## TaW3Mo4 in Pmmm, no. 47, +1.5% biaxial strain in the (100) plane, other dimensions held
rev-vdW-DF2 results
calculated VBM–CBM gap: 0.00 eV

## Cs3Bi2Br9 in P-3m1, +3% biaxial strain in the (0001) plane, other dimensions held
DD-r2SCANH results
calculated VBM–CBM gap: 4.51 eV
expt.: unstrained Cs3Bi2Br9 (layered vacancy-ordered perovskite, P-3m1): optical gap 2.46 eV (powder, UV-vis reflectance)

## VNi2Zn in P4/mmm, no. 123, on the lattice of VRu2Zn
HSE06 results
calculated VBM–CBM gap: 0.00 eV

## LiCa2NTe in P4/mmm, no. 123
HSE06 results
calculated VBM–CBM gap: 1.35 eV